alpha-Cs3Sb2Cl9 (P-3m1): theory against experiment

Band gap: calculated: HSE06@PBE 3.09 eV; r2SCAN+rVV10 2.44 eV; PBE+D4 2.33 eV; MS-PBEl 2.60 eV; G0W0 with spin-orbit coupling 3.64 eV; GGA-PBEsol 2.17 eV; r²SCAN 2.52 eV; GGA-PBE 2.40 eV; HSE 2.90 eV; LDA 1.95 eV; DD-r2SCANH 4.06 eV | measured: 3.09 eV (optical gap, powder); 2.96 eV (optical gap, powder, absorption edge)
Lattice constant a: calculated: GGA-PBE 7.81 Å; r²SCAN 7.626 Å; HSE 7.787 Å | measured: 7.633 Å
Lattice constant c: calculated: r²SCAN 9.32 Å; GGA-PBE 9.494 Å; HSE 9.387 Å | measured: 9.345 Å